Computed values

1. monoclinic HgCu₂GeSSe₃ in Cm: HSE12s computed band gap 0.81 eV
2. tetragonal platinum palladium arsenide (PtPd₅As) in P4/mmm: r²SCAN computed band gap 0.00 eV
3. Ta2CoRu3 in R-3m: vdW-DF-C09 computed band gap 0.00 eV
4. tetragonal Ni₂AgCu₃ intermetallic in P4/mmm: HSE computed band gap 0.00 eV
5. rhombohedral Mg₄Rh₂PtAu intermetallic in R3̄m: PBEsol+DMFT computed band gap 0.00 eV
6. trigonal Ni₄Co₈Pd₃Pt intermetallic in P3m1: HSE computed band gap 0.00 eV
7. orthorhombic ordered ScSBr₀.₅I₀.₅ in Pmm2, freestanding sheet, 1 layer: HSEsol computed band gap 2.84 eV
8. tetragonal lanthanum tin oxide (La₆Sn₃O₂) in I4/mmm: r²SCAN computed band gap 0.00 eV
9. Ta2W2VC5 in I4/mmm: HSE computed band gap 0.00 eV
10. rhombohedral Fe₃CoNi₃ intermetallic in R3m, (112̄0) surface, 3.7 Å film: r²SCAN computed band gap 0.00 eV
11. triclinic Cd₂ZnMg₃S₄Se₂ in P1: HSE computed band gap 3.17 eV
12. hexagonal hafnium palladium phosphide (Hf₂PdP₂) in P6₃/mmc, (112̄0) surface, 7.8 Å film: rev-vdW-DF2 computed band gap 0.00 eV
13. CsBH₄, (001)-oriented film, about 14 Å thick (on the ordered crystal's own axes): GGA-PBEsol computed band gap 5.31 eV
14. orthorhombic CdCu₂SiSe₄ in Aem2: GGA-PBEsol computed band gap 0.00 eV
15. monoclinic aluminum bromide (AlBr₃) in C2/m: HSE06+D3 computed band gap 5.01 eV
16. Pt₃Ag₂ intermetallic, (0001)-oriented film, about 12 Å thick, with Ni for the outermost Pt: HSE computed band gap 0.00 eV
17. orthorhombic In₂AlPdRh₂Zr₃ in Amm2: HSE computed band gap 0.00 eV
18. tetragonal Mn₄CuAl₅ intermetallic in P4/mmm: HSE computed band gap 0.00 eV
19. orthorhombic GaIn₂BP₄ in Pmm2: HSE computed band gap 1.24 eV
20. tetragonal CaLa₂Zn intermetallic in P4mm, (110) surface, 7.7 Å film: HSE computed band gap 0.00 eV
21. Sc2S3 in Fddd: r²SCAN+rVV10 computed band gap 1.30 eV; vs lab value: band gap = 2.53 eV (powder, diffuse reflection spectroscopy)
22. tetragonal calcium ruthenium cobalt arsenide (CaRuCoAs₂) in I4̄m2: HSE12s computed band gap 0.00 eV
23. tetragonal Mg₂PdBi intermetallic in P4/mmm: DFT-LDA computed band gap 0.00 eV
24. rhombohedral CdCN₂ in R3̄m: OFR2 computed band gap 2.32 eV
25. Co₅NiGa₆ intermetallic, (010)-oriented film, about 12 Å thick ({110} on the underlying cubic axes): mBEEF computed band gap 0.00 eV
26. tetragonal cesium fluoride (CsF₂) in I4/mmm: r²SCAN computed band gap 0.00 eV
27. orthorhombic Li₄GeO₄ in Cmcm: r²SCAN+D3(BJ) computed band gap 4.96 eV
28. monoclinic silver cadmium aluminum telluride (AgCdAlTe₃) in Cm, (010) surface, 4.4 Å film: HSE computed band gap 2.79 eV
29. SrY4In5 in P4/mmm, (110) surface, 10.6 Å film: GGA-PBEsol computed band gap 0.00 eV
30. hexagonal cobalt tungsten phosphide (CoWP₂) in P6₃/mmc, (112̄0) surface, 6.5 Å film: DFT-LDA computed band gap 0.00 eV
31. tetragonal Ti₅TaIn₄ intermetallic in P4/mmm: r²SCAN+D3(BJ)-ATM computed band gap 0.00 eV
32. Rb2PdH2 in I4/mmm: GW (G0W0@r²SCAN) computed band gap 1.99 eV